Crystal & Symmetry & System & Method & Remark & Result & experimental value \\
\hline
YPtSb & F-43m & -1% biaxial strain in the (001) plane & LDA & doubtful: the gap is so narrow that the bands may be inverted & direction-averaged hole mass m_h (harmonic mean) 0.086 m_e & - \\
trigonal K4SbVO6 & #143 & - & PBE & without LO-TO splitting & highest phonon wavenumber at q = 0 (without LO–TO splitting) 832 1/cm & - \\
RhAl2 & Fm-3m & - & PET-OMat-S (machine-learned potential) & - & lowest zone-centre optic mode frequency (negative when imaginary) 244.7 1/cm & - \\
rhombohedral In2TeSe & #160 & - & PET-OMat-S+D3(BJ) (machine-learned potential) & without LO-TO splitting & highest phonon wavenumber at q = 0 (without LO–TO splitting) 207 1/cm & - \\
orthorhombic FeNiB & #46 & +2.4% (001) biaxial strain & LDA (VWN) & - & electronic density of states near the Fermi level (within about 0.2 eV) 0.807 states/eV per atom; spin polarization near E_F -35.41 %; maximum local spin moment 1.731 Bohr magnetons & - \\
orthorhombic SbAlPAs & #25 & under an applied pressure of 1 GPa & revTPSS & - & electronic density of states near the Fermi level (within about 0.2 eV) 0.287 states/eV per atom; average v_F 5.739 10⁵ m/s & - \\
W3Mo5N8 & P-3m1 & - & rSCAN & - & computed bandgap energy 0.0 eV & - \\
B2 AuCd & #221 & (001)-plane biaxial strain: +2.4%, cell clamped out of plane & LDA+SOC & - & electronic density of states near the Fermi level (within about 0.2 eV) 0.250 states/eV per atom; average v_F 14.63 10⁵ m/s & - \\
zincblende InSb & #216 & +3% (001) biaxial strain & revTPSS & - & average volume per atom 36 Å³/atom & unstrained InSb (F-43m): volume = 33.85 Å³/atom (diffraction) \\
GeFe2O4 & Fd-3m & - & r2SCAN & - & computed bandgap energy 0.0 eV & optical gap = 2.3 eV (spinel, single crystal, approximate, optical absorption edge) \\
tetragonal LiAgCl2 & #123 & - & GW (G0W0@PBE) & - & computed minimum vertical band gap 5.275 eV & - \\
orthorhombic YbScSi2 & #38 & - & MACE-MPA-0 (machine-learned potential) & - & B_0 73 GPa & - \\
B2 TiAu & #221 & - & PW91 & - & electronic density of states near the Fermi level (within about 0.2 eV) 1.280 states/eV per atom; spin polarization near E_F 25.56 %; maximum local spin moment 0.646 Bohr magnetons & TiAu (Pmma): ordered moment = 0.15 μB (for Ti, at 2 K, by neutron diffraction, on a polycrystal) \\
NbN & Fm-3m & - & PET-MAD-S 1.6 (machine-learned potential) & - & total energy with respect to the WC structure type 237.8 meV per atom & - \\
Al5P3As2 & I-4m2 & -1.5% biaxial strain in the (110) plane & rSCAN & - & average volume per atom 21 Å³/atom & - \\
trigonal Y2GaBN4 & #156 & under an applied pressure of 3 GPa & PBE & - & direction-averaged hole mass m_h (harmonic mean) 1.341 m_e & - \\
AgInI2 & - & 2D slab & LAK & - & CBM depth below vacuum 3.2 eV & - \\
orthorhombic AgCd2AlS4 & #31 & +1% (001) biaxial strain & HSE06@PBE & - & computed bandgap energy 2.6 eV & - \\
Sb2SeTe2 & - & 2D slab & r2SCAN & - & CBM depth below vacuum 4.2 eV & - \\
monoclinic Ge4SSe2Te & #6 & +1.5% (001) biaxial strain & rVV10 & without LO-TO splitting & highest phonon wavenumber at q = 0 (without LO–TO splitting) 275 1/cm & - \\
orthorhombic MgZnO2 & #26 & [100] axis strained uniaxially by -0.8% & PET-MAD-S 1.6 (machine-learned potential) & without LO-TO splitting & highest phonon wavenumber at q = 0 (without LO–TO splitting) 560 1/cm & - \\
orthorhombic CsZnFeF6 & #74 & - & r2SCAN & - & maximum local spin moment 4.270 Bohr magnetons & - \\
Ge6O & P-31m & - & PBEsol & doubtful: the k-mesh, or the interpolation on it, may be too coarse & electronic density of states near the Fermi level (within about 0.2 eV) 0.494 states/eV per atom & - \\
tetragonal InGaAl2Sb4 & #111 & - & PBE & - & computed bandgap energy 0.3 eV & - \\
Mo2AlC MAX phase & #194 & - & PBEsol & - & electronic density of states near the Fermi level (within about 0.2 eV) 0.516 states/eV per atom & - \\
trigonal InGaPAs & #156 & [0001] axis strained uniaxially by -1% & PET-OMat-S (machine-learned potential) & - & strain-induced change in total energy 0.866 meV per atom; σ (uniaxial, tension positive) -1.142 GPa & - \\
monoclinic Ga2In2AsSb3 & #6 & -3% (100) biaxial strain & r2SCAN & - & computed bandgap energy 0.0 eV & - \\
orthorhombic Co2Ni3Si10 & #71 & - & SevenNet-l3i5 (machine-learned potential) & - & average volume per atom 13 Å³/atom & - \\
MgFBr & P63/mmc & - & r2SCAN & - & lattice constant a 4.620 Å; unit-cell edge length c 7.446 Å; D_calc 2.973 g/cm3; mean nearest-neighbor separation 2.130 Å; smallest first-neighbour distance of magnesium 1.861 Å; largest Mg–ligand distance in the first coordination shell 1.861 Å & - \\
KLaZr2O6 & I-42m & - & PBEsol & - & average volume per atom 14 Å³/atom & - \\
macedonite (PbTiO3) & - & -1.5% (110) biaxial strain & PBEsol & doubtful & unit-cell edge length c 4.130 Å & unstrained PbTiO3 (tetragonal perovskite, P4mm): a = 3.902, c = 4.143 Å \\
trigonal AuInSn2 & #164 & - & PET-OMat-S (machine-learned potential) & - & average volume per atom 29 Å³/atom & - \\